{"compound": "OsRuP4", "space_group": "P2/m", "system": "(110) face, 5.0-Å-thick slab", "method": "BLYP", "remark": "doubtful: the gap is so narrow that the bands may be crossed or inverted", "computed direct band gap [eV]": 0.430}
{"compound": "ScPt3Ga3", "space_group": "R-3", "system": "neutral native platinum interstitial, calculated in a cell of 28 atoms", "method": "hybrid DFT (HSE06)", "density of states within about 0.4 eV of the Fermi energy [states/eV per atom]": 0.277}
{"compound": "YZnPS", "space_group": "R-3m", "system": "2D sheet, 2 layers thick", "method": "HSE06+D3", "computed E_gap [eV]": 1.87}
{"compound": "CsAgBr3", "space_group": "I4/mmm", "method": "DFT-PBEsol", "V/N [Å³/atom]": 30.9}
{"compound": "EuPt4In", "space_group": "F-43m", "system": "substitutional barium impurity at the europium site, sublattice concentration 1/4", "method": "TASK", "density of states within about 0.4 eV of the Fermi energy [states/eV per atom]": 1.213, "spin polarization P close to the Fermi level [%]": 74.59, "total spin magnetic moment of the cell [μB]": 20.07, "maximum atom-resolved spin moment [μB]": 6.445}
{"compound": "GaAlSSe2", "space_group": "Cc", "system": "(010) face, 23.0-Å-thick slab", "method": "rMS-RPBEl", "E_vac − E_CBM [eV]": 3.55}
{"compound": "YSiO", "space_group": "R-3m", "system": "(11-20) face, 9.4-Å-thick slab", "method": "DFT (r2SCAN)", "mean NN distance [Å]": 2.230, "distance between the top and bottom atomic planes of the slab [Å]": 7.676, "min. internuclear distance [Å]": 2.154}
{"compound": "TiNbMnRu", "space_group": "P4mm", "system": "(110) face, 15.0-Å-thick slab", "method": "r²SCAN+rVV10", "computed E_gap [eV]": 0.00}
{"compound": "Sc3PtC", "space_group": "Imma", "system": "neutral scandium-site vacancy (13-fold site), calculated in a cell of 30 atoms", "method": "BEEF-vdW", "remark": "doubtful: a label or description may not fit the structure that was computed", "density of states within about 0.4 eV of the Fermi energy [states/eV per atom]": 0.786}
{"compound": "epsilon-indium(II) selenide", "method": "HSE06+D3(BJ)", "computed largest gap near EF [eV]": 1.165, "computed E_gap (HOMO-LUMO) [eV]": 1.165, "expt.": "band gap 1.31 eV (4 K, near-band-edge photoluminescence peak)"}
{"compound": "MnBiO4", "system": "(110)-oriented film, around 8 Å in thickness, indices relative to the ordered structure's axes, outermost O exchanged for Se", "method": "DFT (LDA)", "net magnetic moment μ [Bohr magnetons per atom]": 0.56}
{"compound": "Ga4PAs2Bi", "space_group": "P-4m2", "method": "DFT (r2SCAN)", "V/N [Å³/atom]": 24.1}
{"compound": "Y8C3N", "space_group": "R-3m", "method": "MACE-MPA-0 (machine-learned potential)", "elastic stiffness constant C44 [GPa]": 10.04, "Poisson's ratio (Hill)": 0.314}
{"compound": "HgGeSe", "space_group": "P21/m", "system": "(100) face, 11.8-Å-thick slab", "method": "DFT (r2SCAN)", "remark": "doubtful: this method may have relaxed the cell to another structure than the given one", "E_vac − E_CBM [eV]": 4.17}
{"compound": "Ti2WRu", "space_group": "P4/mmm", "system": "neutral ruthenium antisite on the tungsten site, 32-site supercell, all Δμ = 0 relative to the elemental phases", "method": "DFT-PBEsol", "energy of formation [eV]": -1.44}
{"compound": "WTiMo2S8", "space_group": "Imm2", "method": "r²SCAN+D3(BJ)", "density of states within about 0.4 eV of the Fermi energy [states/eV per atom]": 0.251}
{"compound": "Zr2RuGa8", "space_group": "P4/mmm", "system": "neutral zirconium-site vacancy, 44-site supercell, all Δμ = 0 relative to the elemental phases", "method": "DFT (r2SCAN)", "energy of formation [eV]": 2.03}
{"compound": "Sn4GeTe5", "space_group": "I4", "system": "(100) surface, 14.7 Å film", "method": "hybrid DFT (HSE06)", "computed E_gap [eV]": 0.90}
{"compound": "MnIrPtGa", "space_group": "I-4m2", "system": "neutral platinum antisite on the gallium site, 32-site supercell, all Δμ = 0 relative to the elemental phases", "method": "MACE-MPA-0 (machine-learned potential)", "energy of formation [eV]": 1.05}
{"compound": "Cu2ZnSiS4", "space_group": "Pmn21", "system": "B substituting for Zn, 1 in 4", "method": "DFT (r2SCAN)", "cell parameter a [Å]": 7.354, "lattice constant b [Å]": 6.312, "c-axis lattice parameter [Å]": 6.011, "average nearest-neighbor distance at the 4-coordinate dopant site [Å]": 1.993, "atomic volume change ΔΩ/Ω0 [%]": -2.650}
{"compound": "Mg3Zn3Ga2", "space_group": "Cmcm", "method": "N12", "density of states within about 0.4 eV of the Fermi energy [states/eV per atom]": 0.298}
{"compound": "Ca2LaFeO6", "space_group": "R-3", "system": "substitutional cobalt impurity at the iron site, sublattice concentration 1/4", "method": "r²SCAN+rVV10", "remark": "not the ground state", "total spin magnetic moment of the cell [μB]": 11, "maximum atom-resolved spin moment [μB]": 2.548}
{"compound": "Zr6CO2", "system": "(10-10)-oriented film, ~15 Å thick, indexed on the ordered crystal's axes", "method": "HSEsol", "density of states within about 0.2 eV of the Fermi energy [states/eV per atom]": 0.547}
{"compound": "La4Sn2O", "space_group": "I4/mmm", "system": "(100) face, 12.1-Å-thick slab", "method": "rev-vdW-DF2", "remark": "doubtful: it includes the strain energy of another functional's geometry", "specific surface energy [J/m2]": 0.98}
{"compound": "Ba2ZnAl2", "space_group": "Immm", "method": "DFT-PBEsol", "formation energy from the elements [eV atom⁻¹]": -0.15}
{"compound": "Zr2MoRh", "space_group": "Fm-3m", "system": "neutral Mo-on-Zr antisite, 32-atom cell, from the pure elements", "method": "r²SCAN-L", "energy of formation [eV]": 0.63}
{"compound": "Ir2Rh", "space_group": "P4/mmm", "system": "(110) face, 7.6-Å-thick slab", "method": "SG4", "electron work function [eV]": 5.35}
{"compound": "Hf2GaN", "space_group": "R-3m", "method": "DFT (r2SCAN)", "computed E_gap [eV]": 0.00}
{"compound": "anti-rutile dititanium nitride", "system": "substitutional niobium impurity at the titanium site, sublattice concentration 1/16", "method": "r²SCAN+SOC", "density of states within about 0.4 eV of the Fermi energy [states/eV per atom]": 0.463}
{"compound": "ScMo2Al4", "space_group": "I4/mmm", "system": "neutral C interstitial, 28-atom cell", "method": "LAK", "density of states within about 0.4 eV of the Fermi energy [states/eV per atom]": 0.392}
{"compound": "Pd4TeSe3I8", "space_group": "Cm", "method": "rev-vdW-DF2", "formation energy from the elements [eV atom⁻¹]": -0.41}
{"compound": "K2Cu3Ge5O14", "space_group": "P-1", "system": "neutral oxygen-site vacancy (site 1 of 7), calculated in a cell of 48 atoms", "method": "r²SCAN+D3(BJ)", "total spin magnetic moment of the cell [μB]": 6, "maximum atom-resolved spin moment [μB]": 0.692}